Crystal & Space group & System & measured & Method & Result \\
\hline
MgAgAs-type AuLuSn & - & - & volume = 23.58 Å³/atom (diffraction) & SevenNet-0 (machine-learned potential) & cell volume per atom 25 A^3/atom \\
Ag3CuI4 & P-43m & +0.8% biaxial strain in the (110) plane & - & GFN1-xTB (tight binding) & cell volume per atom 34 A^3/atom \\
In$_{4}$MgO$_{8}$Zn & No. 216 & - & - & HSE06@PBE & calculated E$_{gap}$ 2.9 eV \\
Cu2O & Pn-3m & +1.5% shear strain between [001] and [110] & unstrained Cu2O (Pn-3m): hole mass = 0.58 m_e (cyclotron resonance) & PBE+D3(BJ) & hole conductivity effective mass (directional harmonic mean) 0.427 mₑ \\